rhombohedral CaCdO2 (calcium cadmium oxide) [R-3m] | r2SCANh | theoretical bandgap energy 3.28 eV [experiment: Cd0.5Ca0.5O (alloy, Fm-3m): optical gap 2.83 eV]
cubic Cs2TlGaF6 (cesium thallium gallium fluoride) [Fm-3m] | DFT-PBEsol | net magnetization 0.00 μB/atom
triclinic ordered Au2I2.5Br0.5 [P1] | r2SCAN+rVV10 | enthalpy of formation -0.02 eV per atom
orthorhombic CsBaSb (cesium barium antimonide) [Pnma] | r2SCAN+rVV10 | enthalpy of formation -1.02 eV per atom
trigonal SrGeTeO6 [P312] | DFT-HSE06 | theoretical Eg (direct) 5.32 eV
tetragonal YFe2Ge2 (yttrium iron germanide) [I4/mmm] | DFT-r2SCAN | bulk elastic modulus 113 GPa
ZnCoW2O8 [P2] | r2SCAN+U | enthalpy of formation -1.97 eV per atom
tetragonal rubidium tetracyanoborate [I41/a] | DFT-r2SCAN | mass per unit volume 1.80 g/cc | formation energy with respect to competing phases 393 meV per atom | cohesive energy per atom 5.69 eV per atom [experiment: density 1.764 g/cm³ (tetragonal, calculated from X-ray cell)]
orthorhombic MnTi6TeO16 [Cmm2] | r2SCAN+U | mass per unit volume 4.66 g/cc | formation energy with respect to competing phases 25 meV per atom
BaEr2Se4 [Pnma] | HSEsol (remark: 4f moments left out) | net magnetization 0.00 μB/atom
tetragonal cadmium tin arsenide [P-4m2] | DFT-r2SCAN | theoretical bandgap energy 0.00 eV [experiment: CdSnAs2 (chalcopyrite, I-42d): band gap 0.26 eV (298 K)]
Li5CoCl8 [Immm] | r2SCAN+U | enthalpy of formation -1.66 eV per atom
rhombohedral intermetallic MgMn4CoNi4 [R-3m] | DFT-r2SCAN | maximum magnetic moment on an individual atom 3.62 Bohr magnetons | μ_0M_s 1.78 T | magnitude of the spin polarisation of the Fermi-level density of states 100 % | energy gain of the FM state over the most stable alternative spin configuration 66 meV per magnetic atom
trigonal Cs2LiAlH6 (cesium lithium aluminum hydride) [P-3m1] | DFT-r2SCAN | mass per unit volume 3.13 g/cc | formation energy with respect to competing phases -25 meV per atom | cohesive energy per atom 2.44 eV per atom
orthorhombic Ag2MnSnSe4 (silver manganese tin selenide) [Pmn21] | DFT-PBE | average volume per atom 27.5 Å³/atom
orthorhombic LaTcO2N [Pnma] | DFT-r2SCAN | enthalpy of formation -2.05 eV per atom
orthorhombic K2Pd3S4 (potassium palladium sulfide) [Fmmm] | DFT-HSE06 | theoretical bandgap energy 1.94 eV
orthorhombic ZrS4 (zirconium sulfide) [Cmmm] | r2SCAN+rVV10 | mass per unit volume 3.68 g/cc | formation energy with respect to competing phases 523 meV per atom | cohesive energy per atom 4.29 eV per atom | electronic DOS g(EF) 0.70 per eV per atom
orthorhombic intermetallic NaBa11Nd6Zn36 [Imm2] | DFT-r2SCAN | average volume per atom 24.8 Å³/atom
KLiSi2O5 [P21] | DFT-HSE06 | theoretical Eg (direct) 6.68 eV
monoclinic K3Cu2Mn2F12 (potassium copper manganese fluoride) [C2/m] | DFT-r2SCAN | net magnetization 0.37 μB/atom
tetragonal silver aluminum telluride [I-42d] | r2SCAN+rVV10 | enthalpy of formation -0.40 eV per atom
orthorhombic Na2CoO3 (sodium cobalt oxide) [Cmc21] | DFT-HSE06 | theoretical Eg (direct) 3.01 eV | mass per unit volume 2.98 g/cc
LiI [P63/mmc] | DFT-HSE06 | theoretical bandgap energy 5.37 eV [experiment: LiI (NaCl structure, Fm-3m): band gap 6.1 eV]
TlWF6 [R-3] | r2SCAN+rVV10 | bulk elastic modulus 26 GPa
tetragonal RbMnBiTe (rubidium manganese bismuth telluride) [I4/mmm] | DFT-r2SCAN | net magnetization 0.00 μB/atom
Si2CO6 [R-3m] | DFT-r2SCAN | enthalpy of formation -2.39 eV per atom
monoclinic FeReF7 (iron rhenium fluoride) [Cm] | r2SCAN with spin-orbit coupling in second variation | orbital magnetic moment of the most magnetic atom (r2SCAN) 0.025 Bohr magnetons
tetragonal Ba4Fe2Te5I4 [I4/m] | r2SCAN+rVV10 | net magnetization 0.00 μB/atom
trigonal Y2PBr2 [P-3m1] | r2SCAN+rVV10 | enthalpy of formation -2.03 eV per atom
orthorhombic barium metaplumbate [Imma] | DFT-PBE | rigidity modulus 38.5 GPa | elastic modulus 102 GPa
FeReN2 [P-6m2] | DFT-r2SCAN | average volume per atom 11.0 Å³/atom